DFT results

As measured, NbPt3 (P21/m) has a volume of 15.35 Å³/atom (diffraction). When NbPt3 (No. 221) is calculated with r2SCAN+SOC, the cell volume per atom is 15.7 Å^3/atom.
When Cd3HgS4 (No. 160) ((11-20)-plane biaxial strain: +1%) is calculated with r²SCAN, the unit-cell edge length c is 41.22 Å, the mass per unit volume is 5.343 g cm⁻³, the average nearest-neighbor distance ⟨dNN⟩ is 2.558 Å, the min. Hg–1NN distance is 2.569 Å, the maximum first-shell bond length around mercury is 2.576 Å and the relative change in the (11-20) interplanar spacing is -1.037 %.
When CeHI2 (No. 194) is calculated with rev-vdW-DF2, the heat of formation is -1.41 eV/atom.
When PdFe2Te4 (No. 12) (↑↑↓↓ spin order) is calculated with AM05, the largest on-site spin moment is 1.032 μB and the total energy with respect to the ferromagnetically initialised state is 25.21 meV per Fe atom.
When Sn2C5Si (Pmm2) is calculated with r²SCAN, the mass per unit volume is 5.179 g cm⁻³, the average nearest-neighbor distance ⟨dNN⟩ is 1.765 Å, the lattice parameter a is 2.630 Å, the b is 3.136 Å, the unit-cell edge length c is 12.66 Å and the mean distance between the carbon site and the 4 closest atoms is 1.879 Å.
When Ti4Ni5Ga (No. 123) is calculated with HSE12, the theoretical band gap is 0.00 eV.
We ran GGA-PBEsol on Sc2MnTeO8 (No. 65) (magnetic moments reversed on every other (001) plane) and found that its cell volume per atom is 11.2 Å^3/atom.
When W3GaC2 (No. 194) (P = 8 GPa) is calculated with HSE, the theoretical band gap is 0.00 eV.
We ran HSE on Li6PO5I (No. 216) ((001)-plane biaxial strain: +2%) and found that its cell volume per atom is 11.7 Å^3/atom.
We ran HSE06+D3 on C4H5N3O2 (No. 1) (under uniaxial strain of +3% in the [100] direction) and found that its theoretical band gap is 3.36 eV.
We ran r²SCAN on Pd2AsTe (No. 187) and found that its compression modulus is 117 GPa.
When U2PN2 (No. 139) is calculated with GGA-PBEsol, the cell volume per atom is 15.0 Å^3/atom.
When Mn2Ga2Si (P-3m1) is calculated with PET-OMat-S (machine-learned potential) (remark: without LO-TO splitting), the maximum zone-center phonon frequency (no LO-TO splitting) is 357 cm^-1.
We ran PET-OMat-S (machine-learned potential) on DyMnSb2 (No. 129) and found that its shear modulus (VRH average) is 36.21 GPa, its Hill-averaged Young's modulus is 87.20 GPa, its νH is 0.204, its longitudinal sound speed in the polycrystalline material is 3.475 km s⁻¹, its polycrystalline transverse sound velocity is 2.119 km s⁻¹ and its θD^el is 242.5 K.
We ran DD-PBE0 on C14H12Cl6Si2 (No. 2) (P = 1.5 GPa) and found that its theoretical band gap is 6.48 eV.
When Co7Au2 (No. 162) is calculated with SevenNet-l3i5 (machine-learned potential), the lowest zone-centre optic mode frequency (negative when imaginary) is -49.84 cm^-1.